Computed values

We ran mBJ on orthorhombic MgHg3Se2Te2 (#35) and found that its photon energy at which the absorption coefficient reaches 10 μm⁻¹ is 2.056 eV, its spectral reflectance at 589 nm is 30.53 %, its refractive index n (λ = 589 nm) is 3.371, its refractive index n (λ = 193 nm) is 2.247 and its k at 193 nm is 1.837.
When C4H10O (P1) is measured, the volume is 7.99 Å³/atom (110 K, diffraction). We ran HSE06+D3(BJ) on triclinic C4H10O (#1) (remark: doubtful: the cell isn't fully relaxed) and found that its atomic volume is 7.7 Å³ per atom.
We ran r2SCAN on orthorhombic Ca2Pt2Hg (#71) and found that its ρ is 10.01 g cm⁻³, its average nearest-neighbor distance ⟨dNN⟩ is 2.804 Å, its unit-cell edge length a is 4.488 Å, its b-axis lattice constant is 5.890 Å, its c-axis length is 8.424 Å and its avg. NN distance at the Hg site (4 neighbors) is 2.774 Å.
We ran PET-OMAD-S (machine-learned potential) on monoclinic Sr6LiMgIn4 (#12) (-1.5% uniaxial strain along [100]) and found that its atomic volume is 32.6 Å³ per atom.
We ran rev-vdW-DF2+U on triclinic C10H22MnN4O16P4 (#2) (at 5 GPa) and found that its highest spin moment of any atom is 4.650 μB.
We ran PBEsol on trigonal AcAgSeO6 (#149) (on the lattice of AcAgTeO6) and found that its spectral reflectance at 589 nm is 21.06 %, its refractive index n (λ = 589 nm) is 1.640, its k at 589 nm is 1.158, its refractive index n (λ = 193 nm) is 2.072 and its k at 193 nm is 0.485.
We ran r²SCAN+D3(BJ) on rhombohedral TiScBr6 (#148) and found that its atomic volume is 27.3 Å³ per atom.
We ran vdW-DF-cx on monoclinic C4H9Cl2F3O3PSSb (#14) and found that its me* is 3.02 m₀.
When tetragonal ordered GaAs0.4P0.6 (#119) is calculated with r2SCAN, the formation energy per atom is -0.49 eV per atom.
When rhombohedral HfTiFe3P2 (#160) is calculated with MACE-MPA-0 (machine-learned potential), the bulk elastic modulus is 216 GPa.
When triclinic Mn2Pt3Ni3 (#1) is calculated with MS-PBEl (remark: doubtful), the density of electronic states g(E) within roughly 0.4 eV on either side of the Fermi level is 0.946 states/eV per atom and the highest spin moment of any atom is 3.452 μB.
When orthorhombic Ni3GeS4 (#38) is calculated with HSE06, the density of electronic states g(E) within roughly 0.4 eV on either side of the Fermi level is 0.493 states/eV per atom.